Within PBEsol, the indium aluminum antimonide InAl<sub>2</sub>Sb<sub>3</sub> (space group P3m1) is found to have a lowest optical phonon at the zone centre (negative if imaginary) of 39.14 cm⁻¹.
Within PET-MAD-S 1.6 (machine-learned potential), CdSnN2 (space group R3m) is found to have a bulk modulus of 117 GPa.
Within MS2, intermetallic CrFeHgZn (space group P4mm) (2 GPa) (remark: not the ground state) is found to have a theoretical band gap of 0.00 eV.
Within PBE, the titanium molybdenum nitride Ti<sub>3</sub>Mo<sub>5</sub>N<sub>8</sub> (space group Pmm2) (+3% [001] uniaxial strain) is found to have a volume of 10.1 Å³/atom.
Within PBE, the magnesium zinc tin oxide MgZnSn<sub>2</sub>O<sub>6</sub> (space group R3) (-1% (0001) biaxial strain) is found to have a theoretical band gap of 1.93 eV.
the hafnium tin oxide HfSnO<sub>4</sub> (space group Pnc2) was studied in SevenNet-0 (machine-learned potential), where its volume equals 12.4 Å³/atom.
Within PBEsol, HfTi5N6 (space group P-6m2) is found to have a volume of 9.7 Å³/atom.
Within SevenNet-l3i5 (machine-learned potential), NbPS<sub>4</sub> (space group I-4) (+2% equibiaxial strain in (001), other strain components zero) (remark: without LO-TO splitting) is found to have a top optical phonon of 381 cm-1.
A sheet of In2TeSe (-1% biaxial strain in its plane) was studied in LDA, where its theoretical smallest direct gap equals 1.356 eV.
Within PBEsol, the yttrium aluminum gallium nitride YAl<sub>3</sub>Ga<sub>2</sub>N<sub>6</sub> (space group P3m1) (-3.6% equibiaxial strain in (0001), other strain components zero) (remark: without LO-TO splitting) is found to have a top optical phonon of 793 cm-1.
GeSSe (space group P3m1) was studied in RPBE (remark: doubtful: the gap is so narrow that the bands may be crossed or inverted), where its theoretical smallest direct gap equals 0.902 eV.
Within rSCAN, titanium aluminide (TiAl) (space group P4/nmm) (-0.5% [100] uniaxial strain) (remark: doubtful: the cell isn't fully relaxed) is found to have a volume of 16.3 Å³/atom.
TaTiSe4 (space group P-6m2) was studied in vdW-DF-cx, where its volume equals 21.0 Å³/atom.
Within r2SCAN, Ta4Pb4C5Ge3 (space group P3m1) is found to have a density of states within about 0.4 eV of the Fermi level of 0.482 states/eV per atom.
Within PBE, a sheet of GeSb2S4 (remark: doubtful) is found to have an ionization energy of 5.03 eV.
hafnium nitride (HfN) (space group P6<sub>3</sub>/mmc) (uniaxial ε_[0001] = +3.6%, ε<sub>⊥</sub> = 0) was studied in revPBE, where its density of states within about 0.2 eV of the Fermi level equals 0.310 states/eV per atom, its energy relative to the unstrained cell equals 23.46 meV/atom and its uniaxial stress, positive in tension equals 17.01 GPa.
Within PBE, the yttrium aluminum nitride YAl<sub>3</sub>N<sub>4</sub> (space group Pm) is found to have a mean electron mass of 0.28 m_e.
NaCl-type vanadium monohydride was studied in PBE, where its volume equals 7.7 Å³/atom.
Within PBE, TiPt2Se6 (space group P-3m1) is found to have a density of states within about 0.2 eV of the Fermi level of 0.263 states/eV per atom.
ordered Si<sub>0.5</sub>Ge<sub>0.5</sub> (space group P6<sub>3</sub>/mmc) was studied in r2SCAN, where its mean Fermi velocity equals 12.14 10⁵ m/s.
Within PET-OMat-S (machine-learned potential), the hafnium tungsten nitride HfWN<sub>2</sub> (space group P-6) is found to have a volume of 11.7 Å³/atom.
Within PBE, WZ indium phosphide is found to have an elastic constant C33 of 121.0 GPa, an elastic constant C44 of 26.22 GPa, a Poisson's ratio (Hill average) of 0.278, a Vickers hardness (empirical estimate) of 4.731 GPa, a longitudinal speed of sound in a polycrystal of 4.708 km/s and a transverse speed of sound in a polycrystal of 2.611 km/s. When InP (F-43m) is measured, the Poisson's ratio is 0.36 and the transverse speed of sound is 3.1 km/s. When InP (zincblende, F-43m) is measured, the Knoop hardness is 535 kgf/mm² (300 K) and the longitudinal speed of sound is 5.13 km/s (300 K).
the thorium ruthenium germanide ThRu<sub>2</sub>Ge<sub>2</sub> (space group I4/mmm) (-0.8% [110] uniaxial strain) was studied in PBEsol (remark: without LO-TO splitting), where its top optical phonon equals 294 cm-1.
Within PBEsol, WMoO6 (space group Cmcm) (-4.5% biaxial strain in the (001) plane) is found to have a lattice constant a of 7.173 Å, a lattice constant b of 7.586 Å, a lattice constant c of 7.587 Å, a density of 6.047 g/cm³, a mean distance to the nearest neighbour of 1.786 Å and a longest distance from Mo to its first shell of neighbours of 1.917 Å.
A 2D form of SSeSn was studied in HSE06, where its theoretical band gap equals 1.66 eV.
Within LAK, the hafnium zirconium titanium nitride Hf<sub>3</sub>ZrTi<sub>2</sub>N<sub>6</sub> (space group C2/m) is found to have a theoretical band gap of 0.00 eV.
As (space group Cmce) (+1.5% uniaxial strain along [001]) was studied in LDA, where its volume equals 21.4 Å³/atom. As measured, unstrained As (Cmce) has a volume of 22.43 Å³/atom (diffraction).
GeLi<sub>8</sub>O<sub>6</sub> (space group P6<sub>3</sub>cm) (uniaxial ε_[1-100] = +4.5%, ε<sub>⊥</sub> = 0) was studied in r2SCAN, where its mean electron mass equals 0.60 m_e.
CHfMoN (space group P3m1) (-3% equibiaxial strain in (0001), other strain components zero) was studied in PBEsol, where its density of states within about 0.2 eV of the Fermi level equals 0.337 states/eV per atom, its mean Fermi velocity equals 3.726 10⁵ m/s, its energy relative to the unstrained cell equals 49.19 meV/atom and its mean in-plane stress, positive in tension equals -24.99 GPa.
Within MACE-MPA-0 (machine-learned potential), AsGa<sub>2</sub>In<sub>2</sub>P<sub>3</sub> (space group R3m) (-1.5% [0001] uniaxial strain) is found to have a volume of 24.3 Å³/atom.
Within GW (G0W0 from PBEsol), CuPt-ordered GaP<sub>0.5</sub>As<sub>0.5</sub> (space group R3m) is found to have a theoretical band gap of 1.79 eV. In experiments on GaP0.5As0.5 (alloy, F-43m), the band gap is 2.0 eV (300 K).
rutile titanium dioxide (+3% (100) biaxial strain) was studied in PET-MAD-S 1.6 (machine-learned potential), where its energy relative to the unstrained cell equals 18.80 meV/atom and its mean in-plane stress, positive in tension equals 9.819 GPa.